compound & symmetry & theory & remark & net magnetic moment [μB/atom] & lab value \\
\hline
cubic GdPd₃ intermetallic & Pm3̄m & PBE+D3 & in its own antiferromagnetic order & 0.00 & saturation moment per atom = 1.75 μB (cubic AuCu3 type, 1.8 K, isothermal magnetisation) \\